Computed values

compound & symmetry & system & observed & functional & result \\
\hline
Sn$_{4}$CuAg$_{4}$Au & Pm & - & - & SCAN & density of states N(E) averaged over approximately E$_{F}$ ± 0.2 eV 0.295 states/eV per atom \\
Mg$_{4}$Ir$_{3}$ & R$\bar{3}$m & - & - & DFT-LDA & density of states N(E) averaged over approximately E$_{F}$ ± 0.2 eV 0.812 states/eV per atom \\
C$_{4}$H$_{3}$IN$_{2}$ & Pnma & - & - & r2SCAN+D3(BJ) & conduction-band effective mass 1.03 m₀ \\
Pt$_{3}$Fe$_{2}$Mo & P4/mmm & -1.6% biaxial strain in the (001) plane & - & GGA-PBEsol & unit-cell edge length a 2.658 Å; unit-cell parameter c 11.61 Å; theoretical density 16.05 g/cm³; average nearest-neighbour interatomic distance 2.654 Å; min. Fe–1NN distance 2.650 Å; first-shell Fe bond distance (max.) 2.684 Å \\
MgPt$_{3}$ & I4/mmm & - & MgPt3 (Pm-3m): formation enthalpy = -178 kJ/mol, or -0.4612 eV/atom (powder, 298 K, solution calorimetry in tin) & GGA-PBEsol & ΔE$_{f}$ -0.5 eV/atom \\
V$_{2}$HfN$_{3}$ & P2$_{1}$/m & - & - & HSEsol & calculated bandgap 0.0 eV \\
HoPo & I4/mmm & - & - & GGA-PBEsol & calculated bandgap 0.0 eV \\
Cu$_{2}$Ag$_{3}$Co$_{2}$ & C2/m & - & - & GGA-PBEsol & ΔE$_{f}$ 0.3 eV/atom \\
Pb4Cd2Te5Se & C2/m & - & - & r²SCAN & unit-cell edge length a 7.833 Å; b lattice parameter 13.34 Å; unit-cell parameter c 7.832 Å; theoretical density 7.698 g/cm³; average nearest-neighbour interatomic distance 3.036 Å; angle β between the conventional lattice vectors a and c 111.0 deg \\
CsLaSeTe & R3m & - & - & AM05 & bulk modulus B 30 GPa \\
HgGe$_{2}$SnTe$_{4}$ & Cmmm & - & - & r²SCAN & ΔE$_{f}$ -0.1 eV/atom \\
WNb$_{3}$S$_{6}$ & R3 & - & - & r²SCAN & theoretical density 6.121 g/cm³; average nearest-neighbour interatomic distance 2.441 Å; unit-cell edge length a 5.803 Å; unit-cell parameter c 18.28 Å; average nearest-neighbor distance at the 4-coordinate S site 2.471 Å \\